Simulation summary

* V4N (space group Cmmm, #65): hybrid DFT (HSE06) calculated band gap 0.00 eV
* P (space group R-3m, #166), at p = 2 GPa: HSE06+D3 calculated band gap 2.38 eV; vs measured: P (orthorhombic layered black phosphorus, Cmce) at ambient pressure: band gap 0.3 eV (electrical measurements)
* SiGe (space group Pmma, #51), (010) plane strained biaxially by +3%: hybrid DFT (HSE06) calculated band gap 0.54 eV; vs measured: Si0.5Ge0.5 (alloy, amorphous): optical gap 1.45 eV (film, hydrogenated a-Si,Ge:H, about 50 at.% Ge, glow discharge, Tauc plot)
* Pt2Te (space group P6_3/mmc, #194): HISS calculated band gap 0.00 eV
* LaTi2In3 (space group P4/mmm, #123): rMS-RPBEl calculated band gap 0.00 eV
* Cs2NaIrCl6 (space group P-3m1): GW (G0W0 from HSE06) calculated band gap 5.10 eV
* Sr3LaY3O9 (space group R3, #146), at the lattice parameters of Ba3LaY3O9: DFT (r2SCAN) calculated band gap 3.85 eV
* MgTe (space group R3m), +0.5% biaxial strain in the (0001) plane: DFT (r2SCAN) calculated band gap 3.08 eV; vs measured: unstrained MgTe (phase not stated): band gap 3.49 eV
* AgCd2GaTe4 (space group I-42m, #121): DFT (r2SCAN) calculated band gap 0.94 eV
* In5AlN6 (space group P3m1, #156): HISS calculated band gap 1.85 eV
* fcc Ir (space group Fm-3m): hybrid DFT (HSE06) calculated band gap 0.00 eV; vs measured: band gap 0 eV (fcc, a metal, no gap)
* WRu2Ni (space group P4/mmm, #123), +2% axial strain along [001] at fixed cross-section: DFT-PBEsol calculated band gap 0.00 eV
* Ga5As4Sb (space group R3m), at 6 GPa: vdW-DF-cx (remark: doubtful: the gap is so narrow that the bands may be crossed or inverted) calculated band gap 0.13 eV
* Ni2AlGa (space group P4/mmm, #123), at the lattice parameters of Pd2AlGa: DFT-PBEsol calculated band gap 0.00 eV
* Ga2Al2Bi3Sb (space group C2, #5): TPSSh (remark: doubtful: the k-mesh, or the interpolation on it, may be too coarse) calculated band gap 0.18 eV
* BaSrZnGe (space group Amm2, #38), at the lattice parameters of BaSrSnGe: r2SCAN+D3(BJ)-ATM+SOC calculated band gap 0.00 eV